Q: What does HISS give for a (001) slab of FeAs (iron arsenide) (about 9 Å thick) (remark: not the ground state)?
A: The calculated band gap is 0.00 eV.

Q: What does hybrid DFT (HSE06) give for a neutral oxygen vacancy in cubic Ra2ScPtO6 (radium scandium platinum oxide) (Fm-3m, #225) (40-atom cell, from the pure elements) (remark: doubtful: it includes the strain energy of another functional's geometry)?
A: The formation energy is 0.83 eV.

Task: estimate the HLE16 result for tetragonal BiIn2Sb(110) (I-42d, #122) (4.7 Å film).
Answer: ionization potential 5.64 eV

Q: What does DFT (LDA) give for the (001) surface of RbZnI3 (C2/m) (5.8 Å film)?
A: The ionization potential is 6.02 eV.

Task: estimate the MS1 result for a (0001) slab of Rh2Pd3 intermetallic (about 11 Å thick ({111} on the underlying cubic axes), with Cu for the outermost Rh).
Answer: density of states within about 0.2 eV of the Fermi level 1.047 states/eV per atom

Task: estimate the GAM result for rhombohedral Ca3Au4 intermetallic (R-3, #148).
Answer: density of states within about 0.4 eV of the Fermi level 0.427 states/eV per atom

Task: estimate the hybrid DFT (HSE06) result for Cd4S3Se (Pmmm).
Answer: calculated band gap 0.79 eV

Task: estimate the hybrid DFT (HSE06) result for the (100) surface of Y2IrNi (P21/m) (5.2 Å film).
Answer: density of states within about 0.2 eV of the Fermi level 0.500 states/eV per atom

Q: What does hybrid DFT (HSE06) give for a neutral interstitial hydrogen atom in hexagonal Au5Al intermetallic (P-62m, #189) (36-atom cell)?
A: The density of states within about 0.4 eV of the Fermi level is 0.250 states/eV per atom.

In the lab, CsYHgSe3 (Cmcm) shows a volume of 30.65 Å³/atom (153 K, diffraction).
Task: estimate the PET-OMat-S+D3(BJ) (machine-learned potential) result for orthorhombic CsYHgSe3 (cesium yttrium mercury selenide) (Cmcm, #63).
Answer: volume 30.8 Å³ per atom

Task: estimate the MS0 result for a substitutional nickel impurity at the palladium site (site 3 of 3) in rhombohedral Pt3Pd5 intermetallic (R-3m, #166) (1 in 20) (remark: doubtful: the cells may be in different spin or electronic states, so their differences needn't come from the stated change).
Answer: density of states within about 0.4 eV of the Fermi level 1.352 states/eV per atom

Q: What does PET-OMat-S (machine-learned potential) give for a substitutional tin impurity at the indium site (site 1 of 7) in triclinic As2In7Sb5 (P1, #1) (1 in 14)?
A: The substitution energy is 0.29 eV.

Task: estimate the hybrid DFT (HSE06) result for the (111) surface of Ba2OsH6 (Fm-3m) (9.2 Å film).
Answer: distance between the film's outermost nuclei 6.837 Å and shortest distance between two atoms 1.736 Å

Task: estimate the r2SCAN+SOC result for monoclinic Pt3Cu4 intermetallic (C2/m, #12).
Answer: density of states within about 0.2 eV of the Fermi level 0.556 states/eV per atom

Q: What does DFT (r2SCAN) give for a neutral indium vacancy (6-fold site) in tetragonal In5GaS8 (indium gallium sulfide) (I-4, #82) (28-atom cell)?
A: The mean outward shift of the defect site's first shell of neighbours is 0.065 Å and the largest shift of a host atom is 1.300 Å.

Task: estimate the DFT (PBEsol) result for Rh3Cu (I4/mmm) (remark: without LO-TO splitting).
Answer: highest zone-center phonon frequency 236 cm⁻¹

Q: What does PET-MAD-S 1.6 (machine-learned potential) give for monoclinic Pb3SSeTe (P2_1/m, #11)?
A: The bulk modulus is 18 GPa.

Task: estimate the rMS-RPBEl result for the (110) surface of orthorhombic PbFe2SnO6 (lead iron tin oxide) (Pmn2_1, #31) (8.9 Å film) (remark: not the ground state).
Answer: work function 4.49 eV

Task: estimate the DFT (r2SCAN) result for the (110) surface of RuRhAlSi (F-43m) (6.2 Å film).
Answer: calculated band gap 0.00 eV

Task: estimate the DFT (r2SCAN) result for trigonal NbSe3TeW (P3m1, #156).
Answer: density of states within about 0.4 eV of the Fermi level 0.468 states/eV per atom

Task: estimate the hybrid DFT (HSE06) result for tetragonal CMgN2(110) (I-42d, #122) (15.8 Å film) (remark: doubtful: the cells may differ in a second way, such as a distortion that only some of them made, so their differences needn't come from the stated change).
Answer: calculated smallest direct gap 5.377 eV

Task: estimate the DFT (r2SCAN) result for neutral interstitial scandium in trigonal Sc3Pt2Sn3 intermetallic (P31m, #157) (24-atom cell, from the pure elements).
Answer: formation energy 0.96 eV

Q: What does SG4 give for the (010) surface of V5Ru6Zn (Cmmm) (6.3 Å film)?
A: The density of states within about 0.2 eV of the Fermi level is 1.190 states/eV per atom.

Q: What does SevenNet-l3i5 (machine-learned potential) give for a neutral O vacancy (next to 2 Cd and 4 Mg) in MgCdZnO3 (P2/m) (24-atom cell, from the pure elements)?
A: The formation energy is 4.05 eV.

Task: estimate the hybrid DFT (HSE06) result for vacancy-ordered double perovskite Cl6Rb2Ti.
Answer: longitudinal speed of sound in a polycrystal 2.658 km/s, transverse speed of sound in a polycrystal 1.477 km/s and elastic Debye temperature 159.6 K

Q: What does HISS give for tetragonal Nb3Mo2Co intermetallic (P4/mmm, #123)?
A: The calculated band gap is 0.00 eV.

Task: estimate the DFT (PBEsol) result for Cr4Al (I4/m).
Answer: elastic constant C33 423.2 GPa, elastic constant C44 124.6 GPa, Poisson's ratio (Hill average) 0.271, longitudinal speed of sound in a polycrystal 7.785 km/s, transverse speed of sound in a polycrystal 4.361 km/s and elastic Debye temperature 637.4 K

Q: What does DFT (r2SCAN) give for a neutral interstitial hydrogen atom in rhombohedral Ca4ZnSn2 intermetallic (R-3m, #166) (28-atom cell)?
A: The largest shift of a host atom is 0.350 Å.

Q: What does MACE-MPA-0 (machine-learned potential) give for a substitutional arsenic impurity at the cobalt site in L10 CoPt (1 in 16)?
A: The substitution energy is 0.58 eV.

Task: estimate the DFT (r2SCAN) result for Ru4IrNiAl4 (P4mm).
Answer: calculated band gap 0.00 eV

Q: What does TASK give for the (110) surface of tetragonal PtSe (platinum selenide) (P4_2/m, #84) (11.9 Å film)?
A: The work function is 4.54 eV.

Task: estimate the hybrid DFT (HSE06) result for the (101) surface of tetragonal Pt2Ni3Al5 intermetallic (P4/mmm, #123) (11.6 Å film).
Answer: calculated band gap 0.00 eV